First-principles data

Cu2V3NbO8 (R-3m, no. 166); PBE+U; E_f: -2.18 eV per atom
Sc3Ga2N5 (I4/mmm, no. 139); PET-OMat-S+D3(BJ) (machine-learned potential); E_f: -1.29 eV per atom
SnCdO2 (P21/m, no. 11); MACE-MPA-0+D3(BJ) (machine-learned potential); E_f: -1.28 eV per atom
CuFeSeTe (R3m); GGA-PBEsol; E_f: 0.02 eV per atom
WV3Si2Ge2 (Pm, no. 6); SevenNet-0 (machine-learned potential) (remark: doubtful: it relaxed to a cell whose proportions differ from the given one's by over 8%); E_f: -0.27 eV per atom
HgZn2SeTe2 (I-4m2, no. 119); PET-OMat-S (machine-learned potential); E_f: -0.41 eV per atom
Tb3Mn6GeSi2 (P63/mmc, no. 194); GGA-PBE; E_f: -0.29 eV per atom
AgF2 (silver(II) fluoride) (P42/mnm, no. 136); DFT-LDA (remark: doubtful: it includes the strain energy of another functional's geometry); E_f: -1.19 eV per atom [lab value: AgF2 (Pbca): formation enthalpy -360.1 kJ/mol (at 298 K, from a thermochemical table)]
HfGeSi2O8 (C2, no. 5); SevenNet-0 (machine-learned potential); E_f: -2.65 eV per atom
Ni3AsF12 (Im-3m, no. 229); PBE+U; E_f: -2.19 eV per atom
NaMnF3 (Pm-3m); GGA-PBE (remark: not the ground state); E_f: -2.43 eV per atom
TmNi2B2C (thulium nickel borocarbide) (I4/mmm, no. 139); GGA-PBE; E_f: -0.48 eV per atom
HfPtSiP (P4/nmm, no. 129); GGA-PBEsol; E_f: -0.70 eV per atom
Sr2ZrHfO6 (Amm2, no. 38), started as Amm2; MACE-MPA-0 (machine-learned potential); E_f: -3.44 eV per atom
CuC2N2S2 (P-1, no. 2); GGA-PBE (remark: doubtful: it includes the strain energy of another functional's geometry); E_f: 0.26 eV per atom
As2Se3 (arsenic triselenide) (P21/c, no. 14); PBE+D3(BJ); E_f: -0.09 eV per atom [lab value: formation enthalpy -85.9 kJ/mol (at 298 K, by fluorine combustion calorimetry)]